DFT results

Within GFN1-xTB (tight binding), Sn3Ge3Si2 (Pmm2, no. 25) (remark: without LO-TO splitting) is found to have a highest-frequency Γ mode without LO–TO splitting of 363 cm-1.

AgBaSi6 (P4/mmm, no. 123) was studied in HSE06 (remark: without LO-TO splitting), where its highest-frequency Γ mode without LO–TO splitting equals 444 cm-1.

Within r2SCAN, MgCu2GeTe4 (I-42m) (at 6 GPa) (remark: without LO-TO splitting) is found to have a highest-frequency Γ mode without LO–TO splitting of 301 cm-1.

Within r²SCAN+D3(BJ), MoTaS3Te (P3m1, no. 156) ((0001) biaxial strain, ε = -2%) (remark: without LO-TO splitting) is found to have a highest-frequency Γ mode without LO–TO splitting of 457 cm-1.

Within r2SCAN, CaRbCsBrI3 (Imm2, no. 44) (remark: without LO-TO splitting) is found to have a highest-frequency Γ mode without LO–TO splitting of 214 cm-1.

BGaAlP3 (P3m1, no. 156) was studied in PBEsol (remark: without LO-TO splitting), where its highest-frequency Γ mode without LO–TO splitting equals 718 cm-1.

rutile-type SiO2 (-1% uniaxial deformation along [100]) was studied in r2SCAN (remark: without LO-TO splitting), where its highest-frequency Γ mode without LO–TO splitting equals 964 cm-1. Experiment gives unstrained SiO2 (P42/mnm) a highest zone-centre phonon of 966.2 cm⁻¹ (Raman).

Within LDA, Ba3In2O5Se (P4/mmm) (remark: without LO-TO splitting) is found to have a highest-frequency Γ mode without LO–TO splitting of 712 cm-1.

Ga4Te3Se (Pm) was studied in HSE06+D3(BJ) (remark: without LO-TO splitting), where its highest-frequency Γ mode without LO–TO splitting equals 301 cm-1.

Within PET-OMAD-S+D3(BJ) (machine-learned potential), Ga5InTe3Se3 (Cm, no. 8) (+2% strain along the [010] axis, no transverse cell relaxation) (remark: without LO-TO splitting) is found to have a highest-frequency Γ mode without LO–TO splitting of 285 cm-1.

Within LDA, InYI4 (C2/m, no. 12) (remark: without LO-TO splitting) is found to have a highest-frequency Γ mode without LO–TO splitting of 182 cm-1.

CdAu2Zr3 (P4/mmm, no. 123) was studied in HSE06 (remark: without LO-TO splitting), where its highest-frequency Γ mode without LO–TO splitting equals 170 cm-1.